Computed values

Q: What does r²SCAN+D3(BJ) give for Au2AgCu (P4/mmm)?
A: The density of states within about 0.2 eV of the Fermi energy is 0.263 states/eV per atom and the mean magnitude of the group velocity on the Fermi surface is 11.48 10⁵ m/s.

Task: estimate the PBEsol result for rhombohedral Ca2BN2Cl (R-3m) (remark: doubtful).
Answer: hole conductivity effective mass (directional harmonic mean) 4.093 m₀

Q: What does r²SCAN+D3(BJ) give for cubic boron nitride (uniaxial strain ε = +1% along [001])?
A: The ε(0) is 6.9.
As measured, unstrained BN (F-43m) has a static permittivity of 7.1 (300 K, infrared reflectivity).

Q: What does mBEEF give for tetragonal Zr4NiCo (I422)?
A: The formation energy per atom is -0.30 eV atom⁻¹.